Compound; Symmetry; Method; Atomic volume [Å3/atom]; expt.
MnZnSb; P21/m; DFT (r2SCAN); 18.9; -
Cl1 O2 Ra1 Sb1; Cmcm, no. 63; r²SCAN+rVV10; 21.9; -
Magnéli phase V7O13; -; r²SCAN+U; 10.1; volume 9.93 Å³/atom (diffraction)
Tc3Rh; P63/mmc; DFT (r2SCAN); 14.0; -
chalcopyrite CuAlTe2; -; HSEsol; 26.8; -
Al1 Co4 Mn3; I4/mmm, no. 139; DFT (r2SCAN); 11.4; -
Ba1 Co1 O5 Sm2; Immm, no. 71; r²SCAN+U; 14.5; volume 14.54 Å³/atom (diffraction)
Hf2 O6 Ti1; Pbcn, no. 60; DFT (r2SCAN); 11.4; -
O9 Ru3 Sr1; C2/m, no. 12; DFT (r2SCAN); 12.6; -
Li2 Mn1 O6 Te1; R3, no. 146; r²SCAN+U; 9.4; -
TbAgSn; P63mc; DFT (r2SCAN); 23.8; -
SrPdGe3; I4mm; r²SCAN+rVV10; 20.4; -
Br5 Ca2 Cs3 I2; I4/mmm, no. 139; DFT (r2SCAN); 41.6; -
S2 Te1 Zn3; Cc, no. 9; hybrid DFT (HSE06); 22.7; -
Er1 Ga1 Pd1; Pnma, no. 62; DFT (r2SCAN); 19.0; -
N5 Sc1 Ti4; R-3m, no. 166; DFT (r2SCAN); 9.8; -